Computed values

trigonal YbMg2SbBi (P3m1, trigonal) | DFT-PBE (remark: doubtful) | lattice constant c 7.608 Å | longest distance from Mg to its first shell of neighbours 3.363 Å
hexagonal AlBNAs (P-6m2, hexagonal), uniaxially strained by +2% along [11-20] | PBE+D3(BJ) | lattice constant c 6.471 Å | density 3.494 g/cm³ | mean distance to the nearest neighbour 1.884 Å | shortest distance from B to its first shell of neighbours 1.884 Å | longest distance from B to its first shell of neighbours 1.897 Å | mean transverse strain -0.448 %
L10 NiFe (P4/mmm, tetragonal), uniaxially strained by +1.5% along [100] | DFT-PBEsol | lattice constant c 3.506 Å | density 8.774 g/cm³ | mean distance to the nearest neighbour 2.470 Å | shortest distance from Ni to its first shell of neighbours 2.470 Å | longest distance from Ni to its first shell of neighbours 2.504 Å; vs experimental value: unstrained NiFe (tetrataenite, P4/mmm): a = 2.533, c = 3.582 Å (X-ray diffraction), density 8.275 g/cm³ (calculated from cell)
rhombohedral ordered Sn0.5Ge0.5Se (R-3m, rhombohedral), uniaxially strained by +1.2% along [11-20] | DFT-PBEsol | lattice constant c 19.92 Å | density 6.050 g/cm³ | mean distance to the nearest neighbour 2.843 Å | shortest distance from Se to its first shell of neighbours 2.808 Å | longest distance from Se to its first shell of neighbours 2.957 Å | mean transverse strain -0.348 %
SbIn2Bi3 (P-6m2), -1.5% biaxial strain in the (10-10) plane | DFT-PBE | lattice constant c 11.87 Å | density 8.374 g/cm³ | mean distance to the nearest neighbour 3.169 Å | shortest distance from Sb to its first shell of neighbours 3.197 Å | longest distance from Sb to its first shell of neighbours 3.237 Å | strain normal to the (10-10) plane 2.882 %
WMo4 (I4/m), +1.5% biaxial strain in the (100) plane | DFT (LDA) | lattice constant c 3.159 Å | density 12.26 g/cm³ | mean distance to the nearest neighbour 2.690 Å | shortest distance from Mo to its first shell of neighbours 2.688 Å | longest distance from Mo to its first shell of neighbours 2.737 Å | strain normal to the (100) plane -1.254 %
tetragonal CePd2Ge2 (I4/mmm, tetragonal), at 8 GPa | DFT-r2SCAN (remark: doubtful) | lattice constant c 10.06 Å; vs experimental value: CePd2Ge2 (ThCr2Si2-type tetragonal, I4/mmm) at ambient pressure: a = 4.341, c = 10.042 Å (x-ray powder diffraction)
tetragonal sodium tetrathioarsenate (P-421c, tetragonal), biaxially strained by +2.4% in the (100) plane | DFT-PBE | lattice constant c 7.382 Å | density 2.404 g/cm³ | mean distance to the nearest neighbour 2.475 Å | shortest distance from As to its first shell of neighbours 2.205 Å | longest distance from As to its first shell of neighbours 2.206 Å | strain normal to the (100) plane -1.262 %; vs experimental value: unstrained Na3AsS4 (P-421c): a = 7.041, c = 7.142 Å (298 K, powder XRD)
rhombohedral ScTe2Sb3Se (R3m, rhombohedral), biaxially strained by -3% in the (10-10) plane | DFT-PBE | lattice constant c 38.33 Å | density 6.150 g/cm³ | mean distance to the nearest neighbour 2.919 Å | shortest distance from Sb to its first shell of neighbours 2.835 Å | longest distance from Sb to its first shell of neighbours 3.329 Å | strain normal to the (10-10) plane 3.696 %
tetragonal Ba3ZrTi2O9 (P4mm, tetragonal), uniaxially strained by +1.2% along [100] | DFT-PBEsol | lattice constant c 12.08 Å | density 6.158 g/cm³ | mean distance to the nearest neighbour 2.148 Å | shortest distance from Ti to its first shell of neighbours 1.883 Å | longest distance from Ti to its first shell of neighbours 2.051 Å | mean transverse strain -0.350 %
hexagonal ZrWN2 (P-6, hexagonal), biaxially strained by -1% in the (10-10) plane | DFT-PBE | lattice constant c 5.820 Å | density 10.73 g/cm³ | mean distance to the nearest neighbour 2.098 Å | shortest distance from N to its first shell of neighbours 2.004 Å | longest distance from N to its first shell of neighbours 2.257 Å | strain normal to the (10-10) plane 0.762 %
Co3Pt2Si10 (I4/mmm), -1% biaxial strain in the (100) plane | DFT-r2SCAN | lattice constant c 28.41 Å | density 6.914 g/cm³ | mean distance to the nearest neighbour 2.312 Å | shortest distance from Co to its first shell of neighbours 2.272 Å | longest distance from Co to its first shell of neighbours 2.326 Å | strain normal to the (100) plane 0.889 %
rhombohedral Hg4Sb (R-3m, rhombohedral), at 4.5 GPa | DFT-PBEsol (remark: doubtful) | lattice constant c 36.53 Å | shortest distance from Sb to its first shell of neighbours 3.166 Å
Rb4HCl3 (P4/mmm), -1.5% biaxial strain in the (100) plane | DFT-PBEsol | lattice constant c 12.63 Å | density 2.839 g/cm³ | mean distance to the nearest neighbour 3.110 Å | shortest distance from H to its first shell of neighbours 3.027 Å | longest distance from H to its first shell of neighbours 3.225 Å | strain normal to the (100) plane 1.219 %
rhombohedral Fe5NiO8 (R-3m, rhombohedral), biaxially strained by -1.5% in the (10-10) plane | DFT-PBE (remark: not the ground state; doubtful) | lattice constant c 14.20 Å | density 5.672 g/cm³ | mean distance to the nearest neighbour 1.922 Å | shortest distance from Fe to its first shell of neighbours 1.897 Å | longest distance from Fe to its first shell of neighbours 1.979 Å | strain normal to the (10-10) plane 1.919 %
calcite-type indium(III) borate, biaxially strained by -4.5% in the (10-10) plane | DFT-r2SCAN | lattice constant c 14.81 Å | density 5.771 g/cm³ | mean distance to the nearest neighbour 1.516 Å | shortest distance from O to its first shell of neighbours 1.364 Å | longest distance from O to its first shell of neighbours 1.374 Å | strain normal to the (10-10) plane 4.019 %; vs experimental value: unstrained InBO3 (R-3c): a = 4.818, c = 15.429 Å (X-ray diffraction at ambient conditions)